First-principles data

crystal, space group, system, functional, remark, result, experimental value
OsRu₃Sb₈, "C2/m, No. 12", -, PBEsol, -, "⟨dNN⟩ (Sb site, 4-fold coordination) 2.701 Å", -
Li₂AgAlN₂, "Pmn2₁, No. 31", at 12 GPa, SCAN, -, computed smallest valence-to-conduction band gap at the same k-point 0.596 eV, -
ordered Ta₀.₂₅Nb₀.₇₅P, "C2, No. 5", -, PBEsol, -, shortest bond length from Ta to its first coordination sphere 2.520 Å; longest Ta–X distance (X = first-shell neighbor) 2.522 Å, -
LaYAl₂O₆, "I4̄2m, No. 121", -2% biaxial strain in the (001) plane, PBEsol, doubtful, orientationally averaged effective hole mass (harmonic average) 0.930 m_0, -
Cs₃CuNiO₄, "Cmcm, No. 63", -, PBE+U, -, magnetic moment 0.00 μB per atom, -
vacancy-ordered double perovskite Cs₂PtCl₆, -, +0.5% uniaxial strain along [111], HSE06@PBE, -, computed smallest valence-to-conduction band gap at the same k-point 3.415 eV, unstrained Cs2PtCl6 (Fm-3m): optical gap 2.16 eV (powder)
Al₂Ti, "Fm3̄m, No. 225", -, PBEsol, -, compression modulus 75 GPa, -
SnWS₂Se₂, "P3m1, No. 156", -, r2SCAN+rVV10, doubtful: it includes the strain energy of another functional's geometry, ΔHf -0.39 eV per atom, -
PbSi3O8, Immm, -, PBEsol, -, a 5.770 Å; unit-cell parameter b 6.114 Å; length of lattice vector c 6.395 Å; density ρ 6.175 g/cm3; mean NN distance 1.820 Å, -
rock-salt CdS, Fm-3m, -, TPSS, doubtful: it includes the strain energy of another functional's geometry, energy relative to zinc blende 62.05 meV per atom, -
Ba₂NbPbO₆, "P4/mmm, No. 123", -, PBEsol, -, DOS within ~0.2 eV of EF 0.083 states/eV per atom, -
TiSiO₄, "Cmmm, No. 65", -, HSE03, -, computed smallest valence-to-conduction band gap at the same k-point 2.310 eV, -
HfSiO₄, "F4̄3m, No. 216", -, PBE, -, Hill shear modulus 22.29 GPa; Young's modulus E in the Hill approximation 62.61 GPa; C11 128.5 GPa; C12 99.03 GPa; C44 29.44 GPa, "HfSiO4 (I41/amd): Young's modulus 297 GPa (powder, nanoindentation)"
LuCuNCl, "P3m1, No. 156", -, PBEsol, -, "density ρ 7.213 g/cm3; mean NN distance 2.094 Å; a 3.559 Å; length of lattice vector c 6.042 Å; ⟨dNN⟩ (Cl site, 3-fold coordination) 2.555 Å", -
α-Li₃N, -, "+1% uniaxial strain along [0001], other dimensions held", GW (G₀W₀@PBEsol), doubtful: the differences between the cells may be largely numerical noise or rounding, computed VBM–CBM gap 1.81 eV, unstrained Li3N (P6/mmm): band gap 2.2 eV (300 K)
ordered GaP₀.₅As₀.₅, "P3m1, No. 156", -, GFN1-xTB (tight binding), -, mean atomic volume 23.2 Å3/atom, -
ordered ZnS₀.₇₅Te₀.₂₅, "Cm, No. 8", -2% biaxial strain in the (001) plane, SevenNet-0 (machine-learned potential), -, mean atomic volume 22.1 Å3/atom, -
Ag2PbTiO4, I-4m2, -, MACE-MPA-0 (machine-learned potential), -, wavenumber of the lowest-lying optical phonon at the Brillouin zone centre (negative if imaginary) -301.8 cm-1, -
SnGeSi₂O₈, "C2, No. 5", -, r2SCAN, -, mean atomic volume 15.1 Å3/atom, -
Ca₂ZrSnO₆, "P4/mmm, No. 123", -, HSE06@PBE, -, computed VBM–CBM gap 4.23 eV, -
ordered Cd₀.₅Zn₀.₅S, "R3m, No. 160", -1.6% uniaxial strain along [0001], HSE06@PBE, -, computed VBM–CBM gap 2.37 eV, -
WAg, Cmmm, -, PBE, -, a 2.991 Å; unit-cell parameter b 4.506 Å; length of lattice vector c 4.993 Å; density ρ 14.39 g/cm3; mean NN distance 2.704 Å, -
half-Heusler MnPtSn, F-43m, at 12 GPa, PBEsol, without LO-TO splitting, highest-frequency Γ mode without LO–TO splitting 214 cm-1, -
hexagonal WO₃, "P6/mmm, No. 191", -, PBE, -, relative energy E_rel (reference: P1 structure) -4.44 meV per atom, -
SnGeBi₄Se₈, -, atomically thin sheet, PW91, -, EA 4.96 eV, -
PdPtGe₂, "Pmn2₁, No. 31", -, MACE-MPA-0 (machine-learned potential), -, wavenumber of the lowest-lying optical phonon at the Brillouin zone centre (negative if imaginary) 56.17 cm-1, -
AlTaO₄, "P4̄m2, No. 115", -, PBE, -, ΔHf -2.67 eV per atom, -
rock-salt SnTe, -, +1% biaxial strain in the (001) plane, LAK, -, strain-induced change in total energy 2.537 meV per atom; mean in-plane stress (negative in compression) 0.989 GPa, -
cubic AlLaO₃, "Pm3̄m, No. 221", -, r2SCAN+rVV10, -, mean atomic volume 10.8 Å3/atom, volume 11.08 Å³/atom (diffraction)
CoSbH₃, "Cmcm, No. 63", -, LDA, -, mean atomic volume 10.1 Å3/atom, -
corundum-type V2O3, R-3c, +3% uniaxial strain along [0001], PBE, -, mean transverse normal strain 1.059 %, -
CdMnO2, R-3m, -, r2SCAN, -, highest spin magnetic moment among all atomic sites 4.509 μB, -